First-principles data

Co1 Pt1 in No. 164, on the lattice of CoNi by PBEsol+SOC -> net magnetic moment μ 0.9 μB/atom [experiment: unstrained Co1 Pt1 (P4/mmm): net moment = 1.2 μB/atom]
Ba1 O8 Se2 Tl2 in No. 166, +5.4% shear strain between [0001] and [11-20] by GGA-PBEsol -> electron band mass 0.58 mₑ
In3S4 in Fd-3m, +1% biaxial strain in the (001) plane by r2SCAN meta-GGA -> volume per atom 24 Å^3/atom [experiment: unstrained In3S4 (Fd-3m): volume = 22.02 Å³/atom (diffraction)]
Al3 Co1 Ni1 Ru1 in No. 164, P-3m1 order with 0% unlike pairs by SevenNet-l3i5 (machine-learned potential) -> energy relative to the P3m1 ordering -22.65 meV per atom